Task: estimate the r2SCAN+D3(BJ) result for Ge5SSe5Te4 in P3m1.
Answer: cell volume per atom 24.5 Å^3/atom

Task: estimate the HSE06 hybrid DFT result for Mg2Mn2S3Te in R3m.
Answer: calculated band-gap energy 1.86 eV

Q: What does r2SCAN meta-GGA give for CuTa2O6 (copper(II) tantalate) in P-42_1m?
A: The effective mass of electrons is 1.49 m_e.

Q: What does GGA-PBEsol give for La2SnO in P4/nmm?
A: The E_form is -1.95 eV per atom.

Task: estimate the vdW-DF3-opt1 result for TiPdGe in Pnma (under biaxial strain of -1.5% in the (100) plane, other dimensions fixed).
Answer: mean density of states in a window of roughly ±0.4 eV centred on EF 0.448 states/eV per atom

Task: estimate the HSE06 hybrid DFT result for Pb3CdTe4 in R-3m (-1.2% isotropic strain within the (0001) plane).
Answer: cell volume per atom 32.5 Å^3/atom

Task: estimate the r2SCAN meta-GGA result for Sb2S3 (antimony trisulfide) in R-3c.
Answer: hole effective mass (harmonic mean over directions) 0.781 m_e and optical transition energy (median) 3.742 eV

Task: estimate the r2SCAN meta-GGA result for AgAu2Sn in Cmc2_1 (remark: doubtful).
Answer: mean density of states in a window of roughly ±0.2 eV centred on EF 0.381 states/eV per atom

Q: What does HSE06 hybrid DFT give for CaLaSn4 in F-43m?
A: The cell volume per atom is 28.8 Å^3/atom.

Q: What does N12 give for AuIn3P2Te2 in P-4m2?
A: The lowest zone-center optical phonon frequency (negative if imaginary) is 19.90 cm⁻¹.

Task: estimate the r2SCAN meta-GGA result for Au4Ni3 in Cm.
Answer: magnetic moment per atom 0.25 μB per atom

Task: estimate the GGA-PBEsol result for Ta3Ru4Cu in Pmmm.
Answer: cell volume per atom 14.8 Å^3/atom

Q: What does r2SCAN meta-GGA give for CrFe3 in Pmmn?
A: The incompressibility is 310 GPa.

Task: estimate the OFR2 result for InSbSSe2 in P3m1 (+1% uniaxial strain along [11-20]).
Answer: effective mass of electrons 0.18 m_e

In the lab, unstrained Lu (P63/mmc) shows a band gap of 0 eV (a metal, no gap).
Task: estimate the vdW-DF2 result for hexagonal close-packed lutetium (-0.75% strain applied along the [11-20] axis).
Answer: calculated band-gap energy 0.00 eV

Task: estimate the PET-OMAD-S (machine-learned potential) result for CuPdAu7 in P-31m.
Answer: polycrystalline shear wave velocity 1.261 km/s and Debye temperature from elastic constants 168.7 K

Task: estimate the B3LYP result for CsBaP in P4/nmm.
Answer: calculated band-gap energy 2.04 eV

Task: estimate the SevenNet-0 (machine-learned potential) result for PtAgF4 in C2/m.
Answer: E_form -1.15 eV per atom

Q: What does GGA-PBEsol give for ReB3 (rhenium triboride) in R-3m (+3% isotropic strain within the (0001) plane)?
A: The calculated band-gap energy is 0.00 eV.

Q: What does r2SCAN meta-GGA give for Li2VF6 in P-31m?
A: The magnetic moment per atom is 0.11 μB per atom.

Q: What does r2SCAN meta-GGA give for IrCr2SbO8 in Cmmm (-0.75% uniaxial strain along [001]) (remark: doubtful)?
A: The magnetic moment per atom is 0.33 μB per atom.

Q: What does SCAN give for ScTiNO2 in Imma?
A: The E_form is -2.82 eV per atom.

Q: What does GGA-PBEsol give for La3Au2Sn4 in C2/m?
A: The mean density of states in a window of roughly ±0.2 eV centred on EF is 0.514 states/eV per atom, the Hill-averaged shear modulus GH is 33.25 GPa, the polycrystalline Young's modulus (Hill) is 85.73 GPa, the polycrystalline Poisson's ratio ν (Hill average) is 0.289, the polycrystalline longitudinal elastic wave velocity vl is 3.568 km/s and the polycrystalline shear wave velocity is 1.943 km/s.

Q: What does PET-OMat-S (machine-learned potential) give for HfV3Mo2Ge4 in Amm2?
A: The incompressibility is 165 GPa.